[GGA-PBE] BiCuS2 in Pnma: formation energy = -0.29 eV per atom [measured: formation enthalpy -138.2 kJ/mol (298 K, EMF)]
[r²SCAN] W4Mo4C3 in P2/m: formation energy = 0.01 eV per atom
[r²SCAN] normal spinel Mg2SnO4 in Fd-3m: formation energy = -2.47 eV per atom
[r2SCAN+U] BaSrFeO4 in Aea2: formation energy = -2.46 eV per atom
[r²SCAN] LiAg2InF6 in Fm-3m: formation energy = -2.19 eV per atom
[r2SCAN+rVV10] U2O3Cl4 in C2/m: formation energy = -2.75 eV per atom
[r²SCAN] LiCaPO4 in P31c: formation energy = -2.92 eV per atom
[PBE+U] LaFeO3 perovskite in Pnma: formation energy = -2.76 eV per atom [measured: formation enthalpy -1374 kJ/mol (298 K)]